{"formula": "1:2 ordered perovskite barium magnesium niobium oxide", "xc": "BLYP", "calculated VBM–CBM gap [eV]": 2.81}
{"formula": "perovskite KMgF3", "sg": "Pm-3m", "xc": "B3LYP", "calculated VBM–CBM gap [eV]": 9.61}
{"formula": "fluorite-type mercury difluoride", "xc": "hybrid DFT (HSE06)", "calculated VBM–CBM gap [eV]": 2.89}
{"formula": "dirubidium carbonate", "sg": "P21/c, no. 14", "xc": "LAK", "calculated VBM–CBM gap [eV]": 4.04}
{"formula": "rutile manganous fluoride", "observed": "band gap 9.0 eV (rutile)", "xc": "optB88-vdW", "calculated VBM–CBM gap [eV]": 2.23}
{"formula": "Pb7O7BBr3", "sg": "C2/c, no. 15", "xc": "BEEF-vdW", "remark": "it relaxed far from the starting structure", "calculated VBM–CBM gap [eV]": 2.15}
{"formula": "CsCl-type caesium iodide", "sg": "Pm-3m, no. 221", "case": "after r2SCAN+rVV10 structural relaxation", "observed": "band gap 6.2 eV", "xc": "PBEsol-1/2", "calculated VBM–CBM gap [eV]": 5.78}
{"formula": "Ba2B10O17", "sg": "P-1, no. 2", "xc": "AM05", "remark": "it relaxed far from the starting structure", "calculated VBM–CBM gap [eV]": 5.83}
{"formula": "thallium lead triiodide", "sg": "Cmcm, no. 63", "case": "after r2SCAN+rVV10 structural relaxation", "observed": "band gap 2.25 eV (single crystal)", "xc": "r²SCAN0", "calculated VBM–CBM gap [eV]": 3.64}
{"formula": "In2La2BaS7", "sg": "Pbam, no. 55", "case": "geometry: r2SCAN", "xc": "mBJ", "calculated VBM–CBM gap [eV]": 2.18}
{"formula": "Ti10SrBa9O30", "sg": "P4, no. 75", "xc": "r²SCANh", "calculated VBM–CBM gap [eV]": 3.09}
{"formula": "CuSe3Br", "sg": "Pmna", "observed": "CuSe3Br (phase not stated): optical gap 2.0 eV (single crystal, 298 K, approximate value, spectral reflectance)", "xc": "DFT (PBEsol)", "calculated VBM–CBM gap [eV]": 0.90}
{"formula": "Sn2RbBr5", "sg": "I4/mcm, no. 140", "case": "after r2SCAN+rVV10 structural relaxation", "observed": "optical gap 3.2 eV (powder, optical spectroscopy)", "xc": "PBE0", "calculated VBM–CBM gap [eV]": 3.69}
{"formula": "Mo4Y2O15", "sg": "P21/c, no. 14", "observed": "band gap 3.5 eV (monoclinic, powder, UV-vis diffuse reflectance)", "xc": "r²SCAN0", "calculated VBM–CBM gap [eV]": 6.04}
{"formula": "sodium nitrite", "sg": "Imm2, no. 44", "observed": "optical gap 3.14 eV (single crystal, 298 K, approximate, optical absorption edge)", "xc": "r²SCAN0", "calculated VBM–CBM gap [eV]": 5.55}
{"formula": "cobalt(II) niobate", "sg": "Pbcn, no. 60", "xc": "r²SCANh", "calculated VBM–CBM gap [eV]": 2.99}